First-principles data

LDA run on BaSnS3(001) surface (#62), 7.3 Å film finished: calculated E_g = 0.98 eV
r²SCAN+D4 run on ordered In0.8Ga0.2As0.2Sb0.8 (#44) finished: ΔE_f = -0.23 eV/atom
GAM run on Sc3Rh7P4 (#12), neutral missing Rh atom (V_{Rh}) (site 2 of 4), 28-atom cell (remark: doubtful: the average over energy may be far from the value at the Fermi level itself, and can even change the other way) finished: DOS within ~0.4 eV of E_F = 0.583 states/eV per atom
HSE06 run on LuVO4 (#15), substitutional Au on the Lu site (Au_{Lu}), 1 in 4 finished: substitution energy E_sub = 12.15 eV
r²SCAN run on SrPdP (#38) finished: calculated E_g = 0.00 eV
HSE06 run on SrCaHgP2 (Cmc21), Ba substituting for Sr, 1 in 6 (remark: doubtful: it includes the strain energy of another functional's geometry) finished: substitution energy E_sub = -0.05 eV
r²SCAN run on Y2Rh3Si(10-10) surface (#194), 9.5 Å film finished: DOS within ~0.2 eV of E_F = 0.648 states/eV per atom
PBEsol run on Sn3Si8C3 (#8), neutral missing Si atom (V_{Si}) (site 3 of 8), 42-atom cell, from the pure elements finished: formation enthalpy = -0.47 eV
HSE06 run on MgScZn3 (#11), neutral missing Zn atom (V_{Zn}) (3-fold site), 40-atom cell, from the pure elements (remark: doubtful: it includes the strain energy of another functional's geometry) finished: formation enthalpy = 1.74 eV
vdW-DF-cx run on Zr3IrN (#63) finished: DOS within ~0.4 eV of E_F = 0.617 states/eV per atom
MACE-MPA-0 (machine-learned potential) run on CrPd4Au4 (I4/mmm), (110) surface, 11.9 Å film (remark: not the ground state) finished: surface energy = 0.99 J/m2
LDA run on stibnite Sb2S3 (Pnma), sheet, 1 layer (remark: doubtful: it includes the strain energy of another functional's geometry) finished: ΔE_f = -0.25 eV/atom
r²SCAN run on Ba3Y2MoO9 (#164), neutral missing Ba atom (V_{Ba}) (site 1 of 2), 30-atom cell finished: total spin moment per cell = 2 μ_B, largest on-site spin moment = 0.380 μ_B
MACE-MPA-0 (machine-learned potential) run on ordered Mn3Si0.5Ge0.5 (#123) finished: cell volume per atom = 11.4 A^3/atom
LDA run on Y10In3Te3 (#189), neutral In-on-Te antisite defect (In_{Te}), 32-atom cell, from the pure elements (remark: doubtful: it includes the strain energy of another functional's geometry) finished: formation enthalpy = 1.51 eV
HSE06 run on ordered Mg0.2Cd0.8S0.4Te0.6 (#160), substitutional Zn on the Cd site (Zn_{Cd}) (site 3 of 4), 8.33% Zn finished: a = 4.406 Å, c lattice constant = 54.13 Å, average distance from the dopant site to its 4 nearest neighbors = 2.536 Å, relative change in volume per atom = -1.359 %
HSE06 run on Cu2HgSnSSe3 (#8), substitutional In on the Sn site (In_{Sn}), 1 in 4 finished: calculated largest energy gap near the Fermi level = 0.503 eV, calculated electronic gap between occupied and empty levels = 0.000 eV
SevenNet-l3i5 (machine-learned potential) run on HgZn7S7Te (Pm), Ag substituting for Zn (site 7 of 7), 1 in 14 finished: substitution energy E_sub = 1.50 eV
PBEsol run on Na2LiTlCl6 (#146), neutral Na-on-Tl antisite defect (Na_{Tl}), 40-atom cell finished: total spin moment per cell = 2 μ_B, largest on-site spin moment = 0.438 μ_B
r²SCAN+D3(BJ) run on Ti3RuCu2 (P4/mmm), neutral Ru vacancy, 24-atom cell, from the pure elements (remark: doubtful: it includes the strain energy of another functional's geometry) finished: formation enthalpy = 3.21 eV
HSE06 run on YSi2 (#191), substitutional Be on the Si site (Be_{Si}), 1 in 16 finished: DOS within ~0.4 eV of E_F = 0.448 states/eV per atom
PBEsol run on ordered GeSe0.25S0.25Te0.5, sheet finished: alloy formation energy referenced to the corresponding Ge2SeTe and Ge2STe sheets = -1.015 meV atom⁻¹
BEEF-vdW run on LaIr3Pt2 (#191) finished: DOS within ~0.4 eV of E_F = 0.844 states/eV per atom
TM run on Ca2PtRhSi2 (#11) (remark: doubtful: it includes the strain energy of another functional's geometry) finished: ΔE_f = -0.82 eV/atom
PBEsol run on Cs2MnI6 (#225) finished: cell volume per atom = 39.0 A^3/atom
HISS run on Cs2Tl3Cl5(100) surface (#12), 6.7 Å film finished: calculated direct gap E_g,dir = 4.574 eV
rMS-RPBEl run on rhombohedral BiFeO3 (#161) finished: calculated largest energy gap near the Fermi level = 1.574 eV, calculated electronic gap between occupied and empty levels = 1.574 eV
vdW-DF-C09 run on LaSi (P21/m) finished: DOS within ~0.4 eV of E_F = 0.810 states/eV per atom
r²SCAN run on ordered Mg0.5Zn0.5Ge0.5Si0.5O3 (#9) finished: D_calc = 4.335 g cm⁻³, ⟨d_NN⟩ = 1.744 Å, a = 9.730 Å, unit cell dimension b = 9.055 Å, c lattice constant = 5.200 Å, conventional unit cell angle β = 106.7 °
PET-OMAD-S (machine-learned potential) run on HgAlGaTe2Se2 (#1) finished: Voigt–Reuss–Hill shear modulus = 17.50 GPa, Young's modulus (Voigt–Reuss–Hill average) = 44.24 GPa, highest Γ-point phonon frequency of the simulation cell = 353.4 1/cm, alloy formation enthalpy from the P1 parent compounds HgGa2Te2Se2 and HgAl2Te2Se2 = 3.970 meV atom⁻¹, Voigt-Reuss-Hill Poisson ratio ν_VRH = 0.264, polycrystalline longitudinal elastic wave velocity v_l = 3.036 km s⁻¹
HSE06 run on pyrite-type MgO2(110) surface, 6.8 Å film finished: calculated direct gap E_g,dir = 4.303 eV; vs expt.: MgO2 (Pa-3): optical gap 4.41 eV (nanostructure, UV-Vis absorption)
r²SCAN run on Zr10In3Bi3 (P-62m), neutral Zr vacancy (8-fold site), 32-atom cell, from the pure elements finished: formation enthalpy = 1.66 eV